DFT results

Formula  Symmetry  System  Theory  Volume [Å³/atom]  measured
La$_{2}$Ru$_{2}$GeSi  P4mm  -  GGA-PBEsol  21  -
LaYCu$_{2}$O$_{6}$  R32  -  HSEsol  11  -
TiBiTe2  P-6m2  -  TM  28  -
D03-ordered Fe$_{3}$Al  -  ε$_{biax}$ = +2% in the (001) plane  SCAN  12  -
CdHgZn$_{2}$O$_{4}$  R3m  -  r²SCAN  14  -
Mg2CdZn2O5  Imm2  -  r²SCAN+D3(BJ)  12  -
Al6Si5  R-3c  -1.6% biaxial strain in the (0001) plane  WC  19  -
RbScCdBr$_{6}$  P312  -  r²SCAN  36  -
SnWS$_{4}$  P1  -  rVV10  22  -
AgZnBi  C2/m  -  GGA-PBEsol  22  -
CsHI$_{2}$  I4/mcm  -  GGA-PBEsol  41  -
HgSe  R3m  -  HSE  30  HgSe (F-43m): volume = 28.15 Å³/atom (diffraction)
Cd6HfO8  Fm-3m  -  GGA-PBEsol  14  -
PbCaS$_{2}$  R$\bar{3}$m  -  r²SCAN+rVV10+SOC  25  -
PbSnS$_{2}$  P2$_{1}$/m  -  rVV10  26  -
NbWVC$_{3}$  Amm2  -  LAK  11  -